Simulation summary

Within r2SCAN, LaZn2In (Fm-3m) is found to have an energy relative to the Cmcm structure of 98.85 meV/atom.

CsTlCu2Br4 (I222) was studied in HSE06 (remark: doubtful: this method may have relaxed the cell to another structure than the given one), where its theoretical band gap equals 4.17 eV.

BeCdSnO4 (P-421m) was studied in HSE06, where its theoretical band gap equals 2.03 eV.

FeCo2NiPd (P-1) (P-1 order with 80% unlike pairs) was studied in r2SCAN, where its net magnetic moment equals 1.51 μB per atom.

Within PBEsol, Ni2AuAgSn4 (P2/m) is found to have a volume of 19.3 Å³ per atom.

Within r2SCAN, CaZn7O12 (Im-3) (+2% biaxial strain parallel to (001)) is found to have a volume of 10.4 Å³ per atom.

Within PBEsol+DMFT, Ta4Fe5Ge (P4/mmm) is found to have a largest lasting moment of a d shell in the paramagnet of 0.955 μB, a largest instantaneous moment of a d shell of 1.898 μB and a mass enhancement of the quasiparticles of 2.320.

Ca7As3O2 (I4/mmm) was studied in r2SCAN, where its elastic constant C33 equals 94.16 GPa, its elastic constant C44 equals 38.26 GPa, its Poisson's ratio (Hill average) equals 0.248, its longitudinal speed of sound in a polycrystal equals 5.689 km/s, its transverse speed of sound in a polycrystal equals 3.292 km/s and its elastic Debye temperature equals 389.9 K.

Zr4Co3NiSi4 (I-42m) (+1.5% biaxial strain parallel to (001)) was studied in PBEsol, where its strain normal to the (001) plane equals -1.150 %.

Within vdW-DF-cx, MgGeO3 (P21/m) (-1.5% uniaxial strain along [010]) is found to have a theoretical smallest direct gap of 3.617 eV. Experiment gives unstrained MgGeO3 (Pbca) an optical gap of 5.68 eV (polycrystal, 295 K, diffuse reflectance).

Pb9Sb8S21 (C2/c) was studied in HSE06, where its formation energy equals -0.43 eV per atom.

Within HSE06+D3(BJ), SnWS3Se (R3m) is found to have a volume of 19.5 Å³ per atom.

Ti5Al2C3 MAX phase was studied in AM05 (remark: doubtful), where its density of states within about 0.2 eV of the Fermi level equals 0.315 states/eV per atom.

Within HSE06, NaCuZrSe3 (Cmcm) is found to have a theoretical smallest direct gap of 1.002 eV. Experimentally, NaCuZrSe3 (Pnma) has an optical gap of 1.0 eV (at an unstated temperature, by diffuse reflectance, on a powder).

RbAgF6 (R-3m) was studied in rSCAN (remark: doubtful), where its mean electron effective mass equals 3.57 electron masses.

Within r2SCAN, Ag2SiTe3 (Imm2) (uniaxial strain ε = -1.5% along [100]) is found to have a volume of 30.3 Å³ per atom.

Al3Ga3P2As4 (P3m1) was studied in GFN1-xTB (tight binding), where its volume equals 22.5 Å³ per atom.

La4PdO7 (C2/m) was studied in SevenNet-0 (machine-learned potential), where its formation energy equals -3.00 eV per atom.

Within r2SCAN, SrCaSi4O10 (P1) is found to have a theoretical band gap of 5.68 eV.

Within PBEsol, AuIn (P4/mmm) is found to have a theoretical band gap of 0.00 eV. Experiment gives AuIn (phase not stated) a band gap of 0 eV (a metal, no gap).

C2H6N10S2 (P-1) (-1% biaxial strain parallel to (001)) was studied in HSE06+D3, where its theoretical band gap equals 3.43 eV.

Within v2-sregTM, Ir2Rh4Al3Ga3 (Pmmm) (+2.4% uniaxial strain along [100], other dimensions held) (remark: doubtful: the average over energy may be far from the value at the Fermi level itself, and can even change the other way) is found to have a density of states within about 0.4 eV of the Fermi level of 0.359 states/eV per atom.

Within PBEsol, orthorhombic beryllium silicon nitride (Pna21) (-0.5% biaxial strain parallel to (010)) is found to have a volume of 8.3 Å³ per atom. Experimentally, unstrained BeSiN2 (Pna21) has a volume of 8.36 Å³/atom (diffraction).

Within r2SCAN, sodium lanthanum titanate (P4/mmm) is found to have a formation energy of -3.38 eV per atom.